PBE0 run on SnGeSi4 (I-4m2), +3.6% shear strain between [110] and [001] finished: computed direct gap Eg,dir = 1.436 eV
B3LYP run on ScInAl2N4 (R-3m), -3.6% biaxial strain in the (0001) plane finished: computed direct gap Eg,dir = 3.717 eV
AM05 run on LaSF (P-6m2) finished: computed direct gap Eg,dir = 1.435 eV; vs experiment: LaSF (P4/nmm): optical gap 2.8 eV (at an unstated temperature)
DFT-r2SCAN run on Ti2Ge5C7 (R3m), -1.2% biaxial strain in the (0001) plane finished: computed direct gap Eg,dir = 1.647 eV
M06-2X run on AlB2N3 (P3m1) finished: computed direct gap Eg,dir = 8.781 eV
evGW@r²SCAN run on RbNa2SbSeS3 (Cm) finished: computed direct gap Eg,dir = 4.715 eV
DFT (LDA) run on Y2ZnGeO6 (R-3) finished: computed direct gap Eg,dir = 3.975 eV
DFT-PBEsol run on Al2CTe (I-42d) finished: computed direct gap Eg,dir = 0.618 eV
DFT-HSE06 run on rock salt yttrium(III) nitride (Fm-3m), +1.5% biaxial strain in the (001) plane finished: computed direct gap Eg,dir = 1.553 eV, strain energy = 7.255 meV atom⁻¹, average in-plane stress (tensile positive) = 5.131 GPa; vs experiment: unstrained YN (Fm-3m): smallest direct gap 1.45 eV (powder, optical absorption edge)
DFT-HSE06 run on Be2PN3 (Cmc21) finished: computed direct gap Eg,dir = 6.538 eV
DD-RSH-CAM run on Rb4ClBr3 (Pm-3m), +2.4% uniaxial strain along [110], other dimensions held finished: computed direct gap Eg,dir = 7.839 eV
DFT-HSE06 run on beta-hafnium molybdate (C2/c) finished: computed direct gap Eg,dir = 4.448 eV